DFT results

GaAl3N4 in P-43m was studied in PBEsol+D3(BJ), where its volume equals 10.7 Å³/atom.
ReMoO6 in P4/mmm (pressurized to 2.5 GPa) was studied in MACE-MPA-0 (machine-learned potential), where its volume equals 13.8 Å³/atom.
tetragonal PbTiO3 in P4mm ((001)-plane biaxial strain: -2.4%) was studied in TPSS, where its volume equals 12.7 Å³/atom. In experiments on unstrained PbTiO3 (P4mm), the volume is 12.62 Å³/atom (298 K, diffraction).
Within DFT-PBEsol, Na6NP in P-6m2 is found to have a volume of 19.9 Å³/atom.